Calculated properties

Compound	Space group	Case	measured	Method	Result
CuMoO4 (copper molybdate)	#63	+2.4% uniaxial strain along [100], other dimensions held	-	HSE06 hybrid DFT	largest single-site spin moment (m_max) 0.770 μ_B; E_strain 4.733 meV per atom; applied uniaxial stress (σ > 0 for tension) 5.045 GPa
CrB2 (chromium diboride)	#65	spins up-down-up-down	CrB2 (hexagonal C32 (AlB2-type), P6/mmm): ordered moment 0.5 μB (single crystal, for Cr, neutron scattering)	DFT (PBEsol)	largest single-site spin moment (m_max) 1.152 μ_B; E − E(FM start) -26.02 meV per Cr atom; mean density of states in a window of roughly ±0.4 eV centred on EF 0.598 states/eV per atom